Calculated properties

Crystal, Space group, experiment, Theory, Result
W2SBr2, Cmcm, -, r2SCAN+rVV10, calculated least direct gap 1.42 eV
magnesium platinum telluride MgPtTe, F-43m, -, r2SCAN, volume 21.4 Å³/atom
calcium dialuminate, C2/c, -, "the Bethe-Salpeter equation (on r2SCAN's bands, from G0W0's gap)", calculated photon energy of the first bright exciton (counted from G0W0's gap) 6.60 eV
Pa-Hf-Mo compound PaHfMo2, Fm-3m, -, "PBEsol, at 300 K with vibrations", volume at 300 K with vibrations by PBEsol 18.70 Å³ per atom
NbIrGe, Pnma, volume = 15.52 Å³/atom (diffraction), r2SCAN, volume 15.6 Å³/atom
spinel HgAl2S4, -, -, HSE06, net magnetic moment 0.00 μB/atom
manganese iron cobalt silicide MnFe4CoSi2, R3m, -, r2SCAN, net magnetic moment 1.50 μB/atom
L21 Cu2ZnAl, -, -, PBEsol with the coupling to phonons, Sommerfeld coefficient γ 2.19 mJ/(mol K²)